Task: estimate the PBEsol result for Pt4SiGe in P-6m2.
Answer: mass per unit volume 16.37 g/cm³, mean nearest-neighbour distance 2.525 Å, cell length a 4.128 Å, length of lattice vector c 6.055 Å and mean first-shell distance ⟨R⟩ for the Pt site 2.770 Å

Task: estimate the Stillinger-Weber (force field) result for Zn₅SSe₃Te in No. 44 (+0.8% (001) biaxial strain).
Answer: volume 23.6 Å³/atom

Q: What does LDA give for a sheet of VWSe4 (on the lattice of MoWSe4) (remark: doubtful)?
A: The work function Φ is 5.61 eV.

Q: What does PBEsol give for NbTiAlC in No. 187?
A: The calculated band gap is 0.00 eV.

Q: What does r2SCAN give for CoNiGe₂ in No. 31 (sheared by +2.25% between the [001] and [010] axes)?
A: The D(E) averaged from about 0.2 eV below to about 0.2 eV above EF is 0.322 states/eV per atom, the E_strain is 2.715 meV/atom and the shear stress is 2.952 GPa.

Q: What does SCAN give for Hf₃VWC₅ in No. 160 (remark: doubtful: it includes the strain energy of another functional's geometry)?
A: The heat of formation is -0.71 eV per atom.

Q: What does PBEsol give for Fe₂CoPtB₂ in No. 28?
A: The D(E) averaged from about 0.4 eV below to about 0.4 eV above EF is 0.795 states/eV per atom, the spin polarisation in the vicinity of the Fermi level is -34.79 % and the maximum site-projected spin moment is 2.231 Bohr magnetons.

Task: estimate the HSE06@PBE result for GaAl4P5 in Imm2 (at 0.5 GPa).
Answer: calculated band gap 2.27 eV

Task: estimate the PBEsol result for Zr3HfO8 in Pmm2 (+2% uniaxial strain along [001]).
Answer: E_strain 3.561 meV/atom and uniaxial stress σ (positive in tension) 5.497 GPa

Experiment gives NiPS3 (C2/m) an optical gap of 1.8 eV (roughly, the onset of absorption above weak d–d peaks, between 10 and 400 K, by spectroscopic ellipsometry, on a single crystal).
Q: What does HSE06 give for NiPS₃ in No. 12 (+0.5% (001) biaxial strain)?
A: The calculated band gap is 2.84 eV.

Experiment gives Pd (Fm-3m) a volume of 14.71 Å³/atom (diffraction).
Task: estimate the EAM (force field) result for dhcp Pd in P63/mmc.
Answer: volume 14.7 Å³/atom

Q: What does r2SCAN give for TiTaRu₂ in No. 123?
A: The D(E) averaged from about 0.2 eV below to about 0.2 eV above EF is 0.724 states/eV per atom and the average vF is 3.130 10⁵ m/s.